DFT results

Crystal, Space group, System, measured, Theory, Remark, Result
BaSrSb2As2, Pm, -, -, DFT-PBEsol, -, ΔE_f -0.78 eV atom⁻¹
AgCu2SbTe4, I-42m, +1.5% (110) biaxial strain, -, DFT-PBEsol, -, "near-Fermi-level density of states (DOS, window half-width ≈ 0.2 eV) 0.311 states/eV per atom; strain energy 3.323 meV atom⁻¹; average in-plane stress (tensile positive) 1.205 GPa"
Ba2PbSrO4, Cmmm, -, -, LDA (VWN), doubtful, directional harmonic mean hole mass ⟨1/m_h*⟩⁻¹ 0.965 m_0
Ca3Mg2Cu2As4, P-3m1, -, -, DFT-r2SCAN, -, ΔE_f -1.03 eV atom⁻¹
Ag2Si, P4/nmm, -, -, DFT (LDA), -, "near-Fermi-level density of states (DOS, window half-width ≈ 0.2 eV) 0.385 states/eV per atom"
SnB2TiS6, R-3, -0.5% (0001) biaxial strain, -, DFT-PBEsol, -, mean atomic volume 19.5 Å³/atom
CdHg2Zn2O5, R3m, -, -, HISS+SOC, -, calculated E_gap 1.14 eV
Sr3CuAg2As3, R32, -3% (10-10) biaxial strain, -, DFT-PBEsol, without LO-TO splitting, highest Γ-point phonon frequency 241 cm⁻¹
ordered Ga0.5Al0.5BN2, R3m, -, -, DFT-PBEsol, -, birefringence n_∥ − n_⊥ relative to the optic axis 0.001
V2IrC, R3m, -, -, DFT-r2SCAN, -, electron-phonon resistivity at 300 K 20.4 μΩ cm
ordered Si0.5Ge0.5C, P-4m2, -, -, PET-OMAD-S+D3(BJ) (machine-learned potential), -, directionally averaged lattice thermal conductivity κ_L at room temperature 226.3 W/mK; κ_ph(300 K) perpendicular to the c axis 244.6 W/mK; lattice thermal conductivity in the c direction at room temperature 189.8 W/mK; directionally averaged lattice thermal conductivity at room temperature without isotope scattering 371.5 W/mK
BaZrO3, I4/mcm, -, BaZrO3 (Pm-3m): electronic permittivity 4, r²SCAN+D3(BJ)-ATM, -, average high-frequency dielectric constant 4.484; zero-frequency electronic refractive index (directional average) 2.118; birefringence n_∥ − n_⊥ relative to the optic axis 0.002
Co2CuSi2, P4/mbm, -, -, SCAN+rVV10, -, "near-Fermi-level density of states (DOS, window half-width ≈ 0.2 eV) 0.289 states/eV per atom"
Sc2S2Te, Immm, -, -, DFT-PBEsol, -, "directional harmonic mean hole mass ⟨1/m_h*⟩⁻¹ 0.248 m_0; polycrystalline shear modulus in the Voigt-Reuss-Hill approximation 32.43 GPa; Hill-averaged Young's modulus 81.00 GPa; Poisson's ratio (Hill) 0.249; speed of sound (longitudinal, polycrystalline) 4.996 km s⁻¹"
GaIn2As2Sb, P3m1, -, -, DFT-PBEsol, -, lowest optical phonon frequency at Γ (imaginary shown as negative) 32.82 cm⁻¹; directionally averaged lattice thermal conductivity κ_L at room temperature 7.573 W/mK; κ_ph(300 K) perpendicular to the c axis 7.957 W/mK; lattice thermal conductivity in the c direction at room temperature 6.806 W/mK; directionally averaged lattice thermal conductivity at room temperature without isotope scattering 7.605 W/mK
WS2, P63mc, -, "WS2 (P63/mmc): highest zone-centre phonon 438 cm⁻¹ (at 300 K, by infrared reflectance, on a pressed pellet)", rVV10, without LO-TO splitting, highest Γ-point phonon frequency 365 cm⁻¹
V5Mo2, I4/mmm, pressure: 2.5 GPa, -, PET-OMAD-S (machine-learned potential), without LO-TO splitting, highest Γ-point phonon frequency 290 cm⁻¹
CuAgHgSnS4, I-4, -, -, r²SCAN+D3(BJ)-ATM, -, "E_mix (ref. Cu2HgSnS4 and Ag2HgSnS4, both I-42m) -2.293 meV atom⁻¹"
MoPt3, R-3m, -, -, DFT (LDA), doubtful: it includes the strain energy of another functional's geometry, ΔE_f -0.18 eV atom⁻¹
PdPt, C2/m, -, -, DFT-r2SCAN, -, mean atomic volume 15.1 Å³/atom
Cu2HfS3, C2/m, -, -, vdW-DF3-opt2, doubtful: it includes the strain energy of another functional's geometry, ΔE_f -0.98 eV atom⁻¹
SrYAu2Zn2, P-3m1, -, -, DFT-PBEsol, -, calculated E_gap 0.00 eV
NbWHfC3, P3m1, -, -, PET-MAD-S 1.6 (machine-learned potential), -, ΔE_f -0.09 eV atom⁻¹
MoNi2, Cmcm, -, -, optB88-vdW, -, "near-Fermi-level density of states (DOS, window half-width ≈ 0.2 eV) 0.592 states/eV per atom"